Computed values

When tetragonal NaAgSc2Te3Se in P4/mmm is calculated with DFT-r2SCAN, the volume is 25 Å³/atom. We ran MACE-MPA-0 (machine-learned potential) on orthorhombic ordered Mg0.25Zn0.75O in Cmc21 and found that its volume is 12 Å³/atom. When full-Heusler NbFe2Al in Fm-3m is calculated with DFT-PBE, the volume is 13 Å³/atom. When trigonal platinum zinc mercury silicide Pt2ZnHgSi4 in P-3m1 is calculated with DFT-PBEsol, the volume is 18 Å³/atom. When ScMgAlO4 in Imma is calculated with SevenNet-l3i5 (machine-learned potential), the volume is 11 Å³/atom. When orthorhombic Ba2Sr2MoRuO8 in Amm2 is calculated with MACE-MPA-0 (machine-learned potential), the volume is 15 Å³/atom. When CsTlTiF6 in P3m1 is calculated with DFT-PBEsol, the volume is 18 Å³/atom. We ran DFT-PBEsol on monoclinic InGa3N2As2 in Pm and found that its volume is 17 Å³/atom. We ran revPBE+D3(BJ) on GaAlS3 in R-3 and found that its volume is 17 Å³/atom. When alpha-SnO in P4/nmm is calculated with DFT (LDA), the volume is 17 Å³/atom. Experimentally, SnO (P4/nmm) has a volume of 17.46 Å³/atom (diffraction). When rhombohedral LiSbO3 in R-3 is calculated with SevenNet-l3i5 (machine-learned potential), the volume is 12 Å³/atom. When LiSbO3 (Pnna) is measured, the volume is 10.78 Å³/atom (diffraction). When orthorhombic In3PAsSb in Imm2 is calculated with PET-OMat-S (machine-learned potential), the volume is 31 Å³/atom. When tetragonal BaTiO3 is calculated with DFT-PBE, the volume is 13 Å³/atom. As measured, it has a volume of 12.86 Å³/atom (diffraction). We ran MACE-MPA-0 (machine-learned potential) on δ-TiH2 in Fm-3m and found that its volume is 7 Å³/atom. In the lab, it shows a volume of 7.25 Å³/atom (diffraction). We ran DFT-PBE on monoclinic Ge3Sn2SiN8 in C2 and found that its volume is 12 Å³/atom. We ran MACE-MPA-0 (machine-learned potential) on cubic palladium silicide PdSi in P213 and found that its volume is 14 Å³/atom. As measured, PdSi (Pnma) has a volume of 14.65 Å³/atom (diffraction).